Computed values

optB86b-vdW gives Y2CBr2 (P-3m1, trigonal) a volume per atom of 23.6 A^3/atom.

HSE06+D3 gives ZnSe (P4/nmm, tetragonal) a volume per atom of 20.9 A^3/atom. As measured, ZnSe (F-43m) has a volume of 22.76 Å³/atom (diffraction).

hybrid DFT (HSE06) predicts that NdSBr (P21/c) (remark: 4f levels left out) has a computed VBM–CBM gap of 3.53 eV.

r²SCAN, of the electrons alone, at long wavelengths gives GaNaS2 (I-42d, tetragonal) a refractive index of 2.068 and a double refraction of 0.001.

DFT (r2SCAN) gives Hf3NaHF12 (C2/c, monoclinic) a formation energy of -3.56 eV per atom.

r²SCAN+rVV10 gives Sc2Na2Sb2O (I4/mmm, tetragonal) a net magnetic moment μ of 0.00 μB per atom.

hybrid DFT (HSE06) gives enargite Cu3AsS4 a computed VBM–CBM gap of 0.97 eV. As measured, Cu3AsS4 (Pmn21) has a band gap of 1.24 eV.

DFT (r2SCAN) predicts that Al2Hf (Cmmm, orthorhombic) has an intrinsic resistivity at 300 K of 14.9 uOhm cm.

r²SCAN, from the Fermi surface gives FeZrP (Pnma, orthorhombic) a direction-averaged plasma frequency of 1.97 eV.

r²SCAN+rVV10 predicts that CuLiO2 (P21/c, monoclinic) has a frequency of the lowest Γ-point optical mode of 148 1/cm and a top of the phonon spectrum at Γ with the LO–TO correction applied of 698 1/cm.

DFT (r2SCAN) predicts that TlK3F4 (R3m, rhombohedral) has a formation energy of -2.65 eV per atom.

DFT (r2SCAN) predicts that Rh2IrZnAl2 (Amm2) has a mass density of 10.79 g cm⁻³, a decomposition energy ΔE_d (compound minus competing phases) of 18 meV/atom, an E_coh of 5.37 eV per atom and a D(E_F) of 0.20 per eV per atom.

r²SCAN+rVV10 gives Cs2PoSe3 (Cm, monoclinic) a mass density of 4.72 g cm⁻³ and an E_coh of 2.85 eV per atom.

r²SCAN+rVV10 predicts that CsTlTeS2 (Cc) has a net magnetic moment μ of 0.00 μB per atom.

r²SCAN+rVV10 predicts that Ca2Mn2AuP3 (P3m1) has a formation energy of -0.97 eV per atom.

DFT (r2SCAN) gives Ra2PbB2O6 (C2/m, monoclinic) a mass density of 7.48 g cm⁻³, a decomposition energy ΔE_d (compound minus competing phases) of 17 meV/atom and an E_coh of 5.77 eV per atom.